half-Heusler YPdSb (space group F-43m) / r2SCAN+SOC / theoretical band gap 0.22 eV
FeNi$_2$Te$_3$ (space group R$\bar{3}$c, no. 167) / SevenNet-0 (machine-learned potential) / bulk modulus 101 GPa
Pb2SnZnS4 (space group Pm) / TASK / theoretical smallest direct gap 2.767 eV
Al5Bi3Se3 (space group Pmm2) / PBEsol (remark: without LO-TO splitting) / top optical phonon 398 cm-1
Ta2CrCo (space group Fm-3m) / r2SCAN / energy of formation -0.07 eV/atom
4H-silicon carbide (space group P6$_3$mc, no. 186), -1% (10$\bar{1}$0) biaxial strain / r2SCAN / volume 10.1 Å³/atom; vs observed: unstrained SiC (R3m): volume 10.33 Å³/atom (diffraction)
CaAgP (space group P63/mmc) / HSE06 / theoretical smallest direct gap 0.844 eV
CsNa$_2$SbSeS$_3$ (space group Cm, no. 8) / SOGGA11 (remark: doubtful: it includes the strain energy of another functional's geometry) / energy of mixing from CsNa2SbSe4 and CsNa2SbS4 in the I-42m structure 4.872 meV/atom
WPO$_4$ (space group Amm2, no. 38) / r2SCAN (remark: doubtful: two programs disagree under PBEsol) / lattice constant a 6.490 Å
RbGaBr$_6$ (space group P1, no. 1) / r2SCAN / volume 39.4 Å³/atom
ZrSi2 (space group P6422) / PBEsol / volume 16.3 Å³/atom; vs observed: ZrSi2 (Cmcm): volume 16.71 Å³/atom (diffraction)
CaCoSn (space group P4/nmm, no. 129) / MACE-MPA-0 (machine-learned potential) / bulk modulus 45 GPa
CoNi$_3$ (space group R$\bar{3}$m, no. 166), +2.4% (0001) biaxial strain / HSE06 / volume 11.9 Å³/atom
Hf$_4$PtPd (space group P4/mmm, no. 123) / PBEsol / resistivity times mean free path, ρλ (in the basal plane) 11.65 10⁻¹⁶ Ω m² / resistivity times mean free path, ρλ (along c) 14.57 10⁻¹⁶ Ω m² / Poisson's ratio (Hill average) 0.310 / longitudinal speed of sound in a polycrystal 4.067 km/s / transverse speed of sound in a polycrystal 2.135 km/s / elastic Debye temperature 267.2 K
AgBiSTe (space group R3m, no. 160) / r2SCAN / density 7.682 g/cm³ / mean distance to the nearest neighbour 2.879 Å / lattice constant a 4.221 Å / lattice constant c 20.03 Å / mean distance from the Ag site to its 3 nearest neighbours 2.770 Å
Ti2AuAg3 (space group P4mm) / r2SCAN / density 10.08 g/cm³ / mean distance to the nearest neighbour 2.793 Å / lattice constant a 3.409 Å / lattice constant c 8.734 Å / mean distance from the Ti site to its 10 nearest neighbours 2.834 Å